Calculations on PtPdGeSi (P21/m) with PBEsol yield a cell volume per atom of 15.4 A^3/atom. With PBE, we obtain for lithium iron arsenide (P4/nmm) an electronic density of states near the Fermi level (within about 0.4 eV) of 0.624 states/eV per atom, a spin polarization ratio near the Fermi energy of -30.35 % and a largest local magnetic moment (spin contribution) of 0.377 Bohr magnetons. When Y (P63/mmc) is measured, the volume is 33.01 Å³/atom (diffraction). With PBEsol, we obtain for alpha-yttrium a cell volume per atom of 31.4 A^3/atom. With PET-OMat-S (machine-learned potential), we obtain for a 2D slab of ordered Sn0.5Ge0.5SeS a ΔE_mix vs. isostructural 2D SnGeSe4 and 2D SnGeS4 of -1.457 meV per atom. Calculations on the (010) surface of Sc2TaNbO8 (Cmmm) (10.4 Å film) with HSE06 yield a calculated minimum direct band gap of 3.437 eV. Calculations on Pb_S[0] in Pb3CdSSe3 (R3m) (vs. pure elements, 32 atoms/cell) with PET-MAD-S 1.6 (machine-learned potential) yield a formation enthalpy of 3.07 eV. With PBEsol, we obtain for the (11-20) ordered Mg0.5Zn0.5O surface (R3m) (slab thickness = 6.5 Å) an electron affinity χ of 3.57 eV. Calculations on the (0001) ordered Si0.5Ge0.5 surface (P-6m2) (slab thickness 6.5 Å, H-passivated) with r2SCAN yield a distance between the slab's top and bottom atomic planes, not counting H of 3.922 Å and a minimum interatomic distance excluding H atoms of 2.362 Å.